Pt2TiS2Se4 in #156, pressure: 4 GPa by r2SCAN+D3(BJ) → length of lattice vector a 3.596 Å, c lattice constant 15.36 Å, D_calc 7.897 g/cm^3, mean distance to the closest neighbouring atom 2.458 Å, minimum first-shell coordination distance d_min of Ti 2.431 Å, largest Ti–ligand distance in the first coordination shell 2.571 Å
BaPdO3 in P63/mmc by DFT-r2SCAN → enthalpy of formation -1.69 eV per atom
AlGaMgSeSTe2 in #1, under biaxial strain of +1.5% in the (010) plane by r2SCAN+D4 → mean clamped-ion dielectric constant 5.986, direction-averaged n(0) 2.447
GeO2 in #119 by r2SCAN+D3(BJ) → cell volume per atom 16.8 Å³ per atom; vs experimental value: GeO2 (P42/mnm): volume = 9.26 Å³/atom (diffraction)